First-principles data

At the r²SCANh level, BaMnF$_{4}$ (barium manganese fluoride) (Cmc2$_{1}$, no. 36) shows a unit-cell parameter a of 4.234 Å, a unit-cell edge length b of 15.043 Å and a unit-cell edge length c of 5.947 Å. When it is measured, a = 4.22 Å (on the paper's own axes). According to r²SCANh, tetragonal Mn2Sb (P4/nmm) has a unit-cell parameter a of 4.274 Å and a unit-cell edge length c of 6.512 Å. Measurements on it find a = 4.08, c = 6.55 Å (C38). According to PBE, zinc-blende aluminum arsenide (F$\bar{4}$3m, no. 216) has a long-wavelength transverse optical (TO) phonon frequency of 346 cm⁻¹. When it is measured, the zone-centre TO phonon is 362 cm⁻¹ (300 K). According to B3LYP, α-calcium fluoride has a calculated minimum direct band gap of 9.76 eV. Experiment gives it a smallest direct gap of 11.7 eV (fluorite, single crystal, Γ15-Γ1 interband transition, above exciton peak, reflection spectra). At the PBE0 level, huntite-type YAB shows a cell volume per atom of 9.0 Å³ per atom. Measurements on it find a volume of 9.02 Å³/atom (diffraction). According to revTPSS, scheelite-type calcium molybdate has a unit-cell parameter a of 5.240 Å and a unit-cell edge length c of 11.390 Å. In the lab, CaMoO4 (I41/a) shows a = 5.23, c = 11.44 Å. According to RPBE, rock-salt strontium sulfide has a calculated minimum direct band gap of 3.18 eV. In the lab, SrS (Fm-3m) shows a smallest direct gap of 4.83 eV (NaCl type, single crystal, 2 K, direct gap at X point). At the PBEsol level, BaGd$_{2}$ZnO$_{5}$ (Pnma, no. 62) shows a local spin moment on Gd of 6.78 μB. At the PBEsol level, demicheleite-(I) (bismuth sulfoiodide) (Pnma, no. 62) shows a heat of formation of -0.42 eV per atom. As measured, it has a formation enthalpy of -121.2 kJ/mol (powder, 298 K, EMF with an ionic-liquid electrolyte). At the r²SCANh level, green phase BaTm$_{2}$CuO$_{5}$ (remark: 4f levels left out) shows a calculated minimum direct band gap of 3.01 eV. According to optB86b-vdW, SeO2 (P42/mbc) has a heat of formation of -0.76 eV per atom. When it is measured, the formation enthalpy is -225.4 kJ/mol (tetragonal, 298.15 K). At the revTPSS level, zinc-blende beryllium telluride shows a unit-cell parameter a of 5.652 Å. When it is measured, a = 5.59 Å (zincblende).